Task: estimate the DFT-r2SCAN result for Ba₂Zn₂In in C2/m, #12.
Answer: unscreened Drude plasma frequency ħω_p 2.31 eV, minimum unscreened ħω_p over polarizations 2.16 eV, lowest plasmon energy 9.48 eV, fraction of incident sunlight absorbed by an opaque specimen 44 %, T_vis of a 10 nm film 28 % and spectral extent of optical hyperbolicity 0.00 eV

Task: estimate the r²SCAN shifted to the HSE06 gap result for TbZnB₅O₁₀ in P2₁/c, #14.
Answer: static refractive index n(0) 1.74, electronic part of the relative permittivity (εel) 3.01, optical constant n at 589 nm 1.75, long-wavelength Δn 0.031, birefringence at a wavelength of 589 nm 0.033 and Abbe coefficient 79

Task: estimate the r²SCAN+rVV10 result for C₁₁H₁₂ClO₄P in P1̄, #2.
Answer: B/G 2.59, vl 3.53 km/s, speed of sound (transverse waves) 1.78 km/s, mean sound velocity vm 2.00 km/s, T_Debye 279 K and κL,min 0.87 W m-1 K-1

In experiments on Cu2GeSe3 (Cc), the volume is 21.48 Å³/atom (293 K, diffraction).
Q: What does DFT-r2SCAN give for copper germanium selenide in Cmc2₁, #36?
A: The average volume per atom is 21.6 Å3/atom.

Q: What does DFT-r2SCAN give for Na2PtRh2O6 in C2/m?
A: The mean Bader basin volume V_Bader of Na is 8.0 Å³, the mean Bader basin volume V_Bader of Pt is 13.2 Å³, the mean Bader basin volume V_Bader of Rh is 12.5 Å³ and the mean Bader basin volume V_Bader of O is 12.6 Å³.

Task: estimate the DFT-HSE06 result for Rb₂Tl₂Te₂S in C2/m, #12.
Answer: calculated Eg 0.00 eV

Task: estimate the DFT-r2SCAN result for La4OS4Cl2 in Cmc21.
Answer: energy above the hull (EAH) 16 meV/atom, cohesive energy Ec 5.81 eV per atom and density ρ 4.79 g cm⁻³

Q: What does r²SCAN+rVV10 give for Ba₃Pd₄Bi₂As₂ in P3̄m1, #164?
A: The D(EF) with spin-orbit interaction is 0.51 per eV per atom.

Task: estimate the DFT-r2SCAN result for Ti3NiGa2 in P4/mmm.
Answer: mean net atomic charge of Ti from Bader analysis 1.07 e, mean net atomic charge of Ni from Bader analysis -1.27 e and mean net atomic charge of Ga from Bader analysis -0.97 e

Task: estimate the DFT-r2SCAN result for BaCaLa₂Rh in P4/mmm, #123.
Answer: interband imaginary permittivity ε″ at 0.5 eV 51, interband imaginary permittivity ε″ at 0.75 eV 37, interband imaginary permittivity ε″ at 1 eV 27, interband imaginary permittivity ε″ at 1.25 eV 21, interband imaginary permittivity ε″ at 1.5 eV 16 and interband imaginary permittivity ε″ at 2 eV 15

Q: What does DFT-r2SCAN give for wolframite-type scandium niobate in P2/c, #13?
A: The scandium electric field gradient (Vzz) is 2.08 ×10²¹ V/m², the EFG asymmetry (Sc) is 0.84, the unsigned quadrupole coupling constant (QCC) of Sc is 11.0 MHz, the max. NQR freq. (Sc) is 2.19 MHz, the niobium electric field gradient (Vzz) is 6.89 ×10²¹ V/m² and the EFG asymmetry (Nb) is 0.45.

Task: estimate the DFT-HSE06 result for yttrium monobromide in R3̄m, #166.
Answer: calculated Eg^dir 1.20 eV

Task: estimate the DFT-r2SCAN result for Ag₂HfAs₂O₆ in C2/m, #12.
Answer: mean Bader basin volume V_Bader of Ag 23.9 Å³, mean Bader basin volume V_Bader of Hf 10.0 Å³, mean Bader basin volume V_Bader of As 13.2 Å³ and mean Bader basin volume V_Bader of O 15.8 Å³

Q: What does r²SCAN+rVV10 shifted to the HSE06 gap give for C₁₈H₂₀MnN₄O₆S₂ in P1̄, #2?
A: The calculated E_onset − Eg is 0.04 eV, the lowest photon energy with direct absorption coefficient α_dir ≥ 10 μm⁻¹ is 2.32 eV, the direct-transition absorption coefficient α(589 nm) is 0.00 per μm and the ideal solar cell efficiency for a 0.5 μm thick absorber with direct absorption only is 10.8 %.

Q: What does DFT-r2SCAN give for SrPdSn in Pnma, #62?
A: The calculated Eg is 0.00 eV.

Q: What does r²SCAN+rVV10 give for MgSb₂H₄F₁₆ in P1̄, #2?
A: The average volume per atom is 11.4 Å3/atom.

Q: What does r²SCAN+rVV10 give for La₄YTe₅ in I4/mmm, #139?
A: The density of states at the Fermi level is 0.65 per eV per atom.

Task: estimate the r²SCAN shifted to the HSE06 gap result for LiSr₂B₅O₁₀ in P2₁/m, #11.
Answer: principal refractive index at 589 nm (axis inclined 31° to c) 1.62, index of refraction along b at a wavelength of 589 nm 1.64 and refractive index at 589 nm for light polarized at 44° to a 1.66

Q: What does r²SCAN+rVV10 shifted to the HSE06 gap give for ordered Sr₀.₅Ca₀.₅As in P6̄2m, #189?
A: The no(589 nm) is 2.81 and the c-axis refractive index at 589 nm is 4.16.

Task: estimate the r²SCAN shifted to the HSE06 gap result for Rb₂KNbOF₅ in I4mm, #107.
Answer: lowest photon energy with direct absorption coefficient α_dir ≥ 1 μm⁻¹ 6.87 eV, calculated E_onset − Eg 3.99 eV, lowest photon energy with direct absorption coefficient α_dir ≥ 10 μm⁻¹ 7.60 eV, direct-transition absorption coefficient α(589 nm) 0.00 per μm and ideal solar cell efficiency for a 0.5 μm thick absorber with direct absorption only 0.4 %

Q: What does DFT-r2SCAN give for TiPdAg₂ in P4mm, #99?
A: The max. atomic-sphere spin moment ms is 0.69 μB.

Task: estimate the DFT-r2SCAN result for Sr₃In₃Al in C2/m, #12.
Answer: density of states at the Fermi level 0.63 per eV per atom

Q: What does r²SCAN+U give for BaV3O8 in P21/m?
A: The effective mass of electrons at an angle of 6° to the crystallographic a axis is 5.9 m0, the electron effective mass along b is 10 m0 and the effective electron mass at 6° to the ab-plane normal is 38 m0.

Q: What does DFT-HSE06 give for K₃LaNd₂Te₆ in C2/m, #12 (remark: 4f levels left out)?
A: The calculated Eg is 1.98 eV.